Calculated properties

A (001)-oriented surface of O4TiW in P2/c (9.8 Å thick layer) was studied in PBE, where its conduction band minimum below the vacuum level equals 4.75 eV.

A two-dimensional (2D) nanosheet of MoSTe in R3m (1 monolayer) was studied in HSE06@PBE (remark: doubtful), where its conduction band minimum below the vacuum level equals 2.98 eV.

A two-dimensional (2D) nanosheet of I2Li4O in I4/mmm (1 monolayer) was studied in PBE+D3(BJ), where its conduction band minimum below the vacuum level equals 1.49 eV.

Measurements on the (10-10) surface of GaN (P63mc) find an electron affinity of 4.06 eV ((10-10) face, scanning tunnelling spectroscopy in vacuum). Within HSE06@PBE, a (10-10)-oriented surface of wurtzite gallium nitride (8.4 Å thick layer) is found to have a conduction band minimum below the vacuum level of 3.86 eV.

Within LDA, the (100) surface of InGaAlN3 in P21 (9.8 Å film) is found to have a conduction band minimum below the vacuum level of 4.28 eV.

A (100)-oriented surface of Al3In2P5 in Imm2 (4.0 Å thick layer) was studied in PBE, where its conduction band minimum below the vacuum level equals 3.63 eV.

Within HSE06@PBE, a two-dimensional (2D) nanosheet of IIn2Sb in P63mc (layer count 3) (remark: doubtful) is found to have a conduction band minimum below the vacuum level of 3.75 eV.

When CsAu (Pm-3m) is measured, the electron affinity is 1.5 eV. Within PBE, a (110)-oriented surface of CsCl-type cesium auride (15.5 Å thick layer) is found to have a conduction band minimum below the vacuum level of 2.48 eV.